Calculated properties

## Ta3SnS6 (space group P63/mcm, no. 193)
DFT-PBE results
near-Fermi-level density of states (DOS, window half-width ≈ 0.4 eV): 0.251 states/eV per atom

## Cr4GaAlC2 (space group P-6m2, no. 187)
RPBE results
near-Fermi-level density of states (DOS, window half-width ≈ 0.2 eV): 0.786 states/eV per atom

## CaAgAs (space group P63/mmc, no. 194), lattice fixed to that of SrAgAs
DFT (LDA) results
average nearest-neighbor distance: 2.804 Å
mean Ca-site bond distance (CN = 12): 3.279 Å

## argutite (GeO2), -3.6% uniaxial strain parallel to [001]
DFT-PBEsol results
low-frequency dielectric constant: 14.4
observed: unstrained GeO2 (P42/mnm): static permittivity = 14.5 (single crystal, in the basal plane, infrared reflectance)

## pre-perovskite PbTiO3, +1.5% isotropic strain within the (001) plane
DFT-PBEsol results
strain energy per atom: 1.268 meV atom⁻¹
average in-plane normal stress (+ tensile, − compressive): 1.235 GPa

## Ru3CoNi8 (space group Pmmm, no. 47)
PET-OMat-S (machine-learned potential) results
GH: 86.59 GPa
Hill-averaged Young's modulus: 226.8 GPa

## GaAlSb2 (space group P3m1, no. 156)
DFT-PBE results
average volume per atom: 30.1 Å3/atom

## wurtzite MgTe, -1.5% isotropic strain within the (0001) plane
optB88-vdW results
lowest q = 0 optical phonon frequency ν_opt (minus sign if imaginary): 44.86 1/cm

## PtPdF8 (space group C2, no. 5)
DFT-PBEsol results
remark: doubtful
direction-averaged hole mass mh (harmonic mean): 3.345 m₀

## FeB-type TiSi (space group Pnma, no. 62)
DFT-PBE results
near-Fermi-level density of states (DOS, window half-width ≈ 0.2 eV): 0.314 states/eV per atom

## CSi2N4 (space group P21/m, no. 11)
GFN1-xTB (tight binding) results
average volume per atom: 9.4 Å3/atom

## Sr2ZnN2 (space group I4/mmm), -1% biaxial strain in the (100) plane
PET-OMAD-S+D3(BJ) (machine-learned potential) results
strain energy per atom: 1.838 meV atom⁻¹
average in-plane normal stress (+ tensile, − compressive): -1.734 GPa

## CoAg (space group P4mm, no. 99)
SCAN results
net magnetic moment μ: 0.93 μB per atom

## CsSrBr3 (space group Pnma, no. 62)
DFT (LDA) results
direction-averaged hole mass mh (harmonic mean): 1.047 m₀

## LuIn2GaO6 (space group R3, no. 146)
DFT (LDA) results
computed VBM–CBM gap: 1.78 eV

## BiAsSe2Te, 2D form
DFT-PBE results
cell parameter a: 4.072 Å
average nearest-neighbor distance: 2.821 Å
geometric thickness (center to center of the outermost atoms): 7.062 Å
min. Te–1NN distance: 2.993 Å
longest Te–X distance (X = first-shell neighbor): 3.261 Å

## ScTeCl, 2D form
DFT-PBEsol results
direction-averaged hole mass mh (harmonic mean): 1.528 m₀

## Pd (space group Fm-3m)
revTPSS results
near-Fermi-level density of states (DOS, window half-width ≈ 0.2 eV): 2.075 states/eV per atom
avg. Fermi velocity vF: 2.966 10⁵ m/s
GH: 53.84 GPa
Hill-averaged Young's modulus: 148.6 GPa
c11: 246.4 GPa
c12: 186.6 GPa
observed: shear modulus = 43.6 GPa (fcc, 298 K, annealed), Young's modulus = 112 GPa (fcc, 298 K), C11 = 227.1 GPa (single crystal, 300 K), C12 = 173 GPa (fcc)

## Y2InN3 (space group P-3m1, no. 164), at 10 GPa
DFT-PBEsol results
cell parameter a: 3.362 Å
length of lattice vector c: 7.965 Å
density ρ: 7.130 g/cc
average nearest-neighbor distance: 2.342 Å

## PbTiN2 (space group R-3m)
DFT-PBE results
near-Fermi-level density of states (DOS, window half-width ≈ 0.2 eV): 0.152 states/eV per atom
avg. Fermi velocity vF: 3.064 10⁵ m/s

## MgCdZn2O4 (space group P3m1, no. 156), -2.25% isotropic strain within the (0001) plane
HSE06@PBE results
computed min. direct gap: 1.868 eV

## MoGeSi (space group I4mm, no. 107), +0.8% isotropic strain within the (001) plane
DFT (LDA) results
average volume per atom: 14.0 Å3/atom

## HfTe2 (space group P-3m1, no. 164), -4.5% uniaxial strain parallel to [1-100]
optB88-vdW results
lowest q = 0 optical phonon frequency ν_opt (minus sign if imaginary): 77.36 1/cm

## HfZr2TiO8 (space group P2, no. 3), at 6 GPa
PET-OMAD-S (machine-learned potential) results
average volume per atom: 12.9 Å3/atom